Computed values

| Formula | Symmetry | System | Functional | Result | observed |
|---|---|---|---|---|---|
| Sr2NiMoO6 (strontium nickel molybdate) | I4/m | under uniaxial strain of +1% in the [100] direction | PET-OMat-S (machine-learned potential) | mean atomic volume 12.6 Å3/atom | unstrained Sr2NiMoO6 (I4/m): volume = 12.16 Å³/atom (diffraction) |
| Br3 Cs2 Ge2 I3 | Pmmm | P = 1 GPa | DFT (PBE) | mean atomic volume 37.9 Å3/atom | - |
| C1 N2 Ti3 | C2/m | ε_biax = -2% in the (001) plane | DFT (PBEsol) | electronic density of states near the Fermi level (within about 0.4 eV) 0.335 states/eV per atom; E_strained − E_unstrained 15.02 meV per atom; half-trace of the in-plane stress tensor (compression negative) -12.87 GPa | - |
| WTe2 (tungsten ditelluride) | - | free-standing 2D crystal | PET-OMAD-S (machine-learned potential) | formation energy from the elements -0.06 eV atom⁻¹ | - |